Simulation summary

crystal	space group	system	theory	remark	result	observed
ZrO2	Pca21	nitrogen at the oxygen position (3-fold site), doped with 6.25% nitrogen	r²SCAN	-	net spin moment of the cell 1 μB; largest spin moment on one atom 0.554 μB	-
ordered Zr0.5Ti0.5O2	C2/m	-	LDA	doubtful: it includes the strain energy of another functional's geometry	energy of formation -3.57 eV per atom	ZrTiO4 (Pbcn): formation enthalpy -2024.1 kJ/mol (298 K)
Hf	-	(11-20) film, about 10 Å thick	PBEsol	doubtful	density of states within about 0.2 eV of the Fermi level 0.803 states/eV per atom	-
(11-20)-oriented ScInO3 surface	R3c	10.9 Å thick	LDA	-	electron affinity 4.94 eV	-
Fe2As	P4/nmm	platinum at the iron position (12-fold site), site fraction 1/16	r2SCAN+rVV10	doubtful: it includes the strain energy of another functional's geometry	substitution energy -0.06 eV	-
(100)-oriented GaIn2P3 surface	Imm2	4.0 Å thick	PBEsol	-	surface energy 0.59 J/m²	-
4H-PbI2	P63mc	-	LDA	-	mean electron mass 0.31 electron masses	-
ZrSSe	P-6m2	neutral missing zirconium atom (next to 6 S), calculated in a cell of 24 atoms	PBE+D3(BJ)	-	density of states within about 0.4 eV of the Fermi level 0.376 states/eV per atom	-
(11-20)-oriented ordered Cd0.2Hg0.2Zn0.6S surface	R3m	5.9 Å thick	PBE	-	electron affinity 4.01 eV	-
Zr3GeO8	I-42m	-	HSE06	-	calculated widest gap near the Fermi level 5.740 eV; calculated gap between filled and empty levels 5.740 eV	-
(11-20)-oriented ZrMgN2 surface	R-3m	6.4 Å thick	PBE	-	mean distance to the nearest neighbour 2.072 Å; distance between the film's outermost nuclei 4.656 Å; shortest distance between two atoms 2.058 Å	-
In3P2Sb	I-4m2	(100) surface, 10.8 Å film	HSE06	-	ionization potential 5.05 eV	-
(001)-oriented MnP-type PtSi surface	-	8.9 Å thick	PBEsol	-	mean distance to the nearest neighbour 2.399 Å; distance between the film's outermost nuclei 7.850 Å; shortest distance between two atoms 2.373 Å	-
Sn5MgO6	Cm	-	MACE-MPA-0 (machine-learned potential)	doubtful: it includes the strain energy of another functional's geometry	energy of formation -1.56 eV per atom	-
Pb2SeTe	P-1	-	PBEsol	-	calculated widest gap near the Fermi level 0.400 eV; calculated gap between filled and empty levels 0.400 eV	PbSe0.5Te0.5 (alloy, Fm-3m): band gap 0.3 eV (300 K, optical gap)
GeBiInTe4	R3m	2D slab, 1-layer	PET-OMAD-S (machine-learned potential)	doubtful: it includes the strain energy of another functional's geometry	energy of formation -0.17 eV per atom	-